Simulation summary

- YZn3Ga (I4mm): r²SCAN unscreened plasma frequency 6.14 eV, rms band velocity at the Fermi level 8.71 ×10⁵ m/s, ρ·λ 12.4 ×10⁻¹⁶ Ω m², smallest intraband plasma frequency 5.83 eV, maximum plasma frequency 6.72 eV, ρ × λ (best axis) 10.6 ×10⁻¹⁶ Ω m²
- Hf4ZnInC2 (P-6m2): r²SCAN volume per atom 17 Å³/atom
- trigonal In1 Mo2 O8 Sc1 (P-3m1): r2SCAN+U modulus of rigidity (G) 18.9 GPa, elastic modulus (E) 48.6 GPa, lateral contraction ratio ν 0.29, density 3.73 g cm⁻³, bulk modulus under hydrostatic loading 33.0 GPa, elastic anisotropy (universal index) 1.0
- hexagonal C3 Ga1 V4 (P63/mmc): r²SCAN 450 nm reflectance 50 %, 550 nm reflectance 53 %, 633 nm reflectance 58 %, 650 nm reflectance 58 %
- Rb2KMg3H9 (R-3m): r²SCAN in-plane (ab) electron effective mass 0.40 m_0, electron mass parallel to the c-axis 0.47 m_0
- monoclinic Au8 Ga2 Sn1 (C2/m): r²SCAN computed E_g (with SOC) 0.00 eV
- monoclinic Ba1 Cs2 S4 Th1 (P2/m): r2SCAN+rVV10 heat of formation -2.1 eV atom⁻¹
- triclinic C10H12FeN6O2PdS4 (P-1): r2SCAN+rVV10 V_zz(Fe) 15.5 ×10²¹ V/m², iron electric field gradient (EFG) asymmetry parameter 0.32, V_zz(O) -15.4 ×10²¹ V/m², oxygen electric field gradient (EFG) asymmetry parameter 0.84, unsigned quadrupole coupling constant (QCC) of O 9.56 MHz, highest NQR transition frequency for O 2.60 MHz
- tetragonal plutonium oxybromide (P4/nmm): r2SCAN+U magnitude of the Pu spin magnetic moment with spin-orbit coupling 4.17 μB, total spin mag. moment incl. SO coupling 4.84 μB per formula unit
- trigonal Ca1 Cl6 In1 Y1 (P-31c): r2SCAN + SOC magnitude of the valence-band spin splitting 0.00 meV, spin-splitting coefficient α_VB 0.00 eV Å, conduction-band spin splitting 0.00 meV, CB spin-splitting coefficient α 0.00 eV Å
- Y6Zn2Ga (Immm): r²SCAN ε_2 at 0.5 eV excluding the intraband (Drude) term 67, ε_2 at 0.75 eV excluding the intraband (Drude) term 46, ε_2 at 1 eV excluding the intraband (Drude) term 32, ε_2 at 1.25 eV excluding the intraband (Drude) term 30, ε_2 at 1.5 eV excluding the intraband (Drude) term 24, ε_2 at 2 eV excluding the intraband (Drude) term 16
- PtP2S6 (C2): r2SCAN + SOC magnitude of the valence-band spin splitting 120 meV, conduction-band spin splitting 57 meV
- monoclinic Au2 In1 Sn1 (Pm): r²SCAN Bader volume averaged over Au sites 23.8 Å³, Bader volume averaged over In sites 19.0 Å³, Bader volume averaged over Sn sites 20.5 Å³
- Ti2FeCo (P4/mmm): r²SCAN heat of formation -0.3 eV atom⁻¹
- tetragonal Bi1 Fe1 O6 Ta1 (P42nm): r2SCAN+U average net Bader charge per Bi atom 2.27 e, average net Bader charge per Fe atom 1.99 e, average net Bader charge per Ta atom 3.01 e, average net Bader charge per O atom -1.21 e
- o-yttrium manganite: HSE06 computed smallest direct gap 1.92 eV; vs experiment: YMnO3 (P63cm): optical gap 1.35 eV (powder, absorption edge)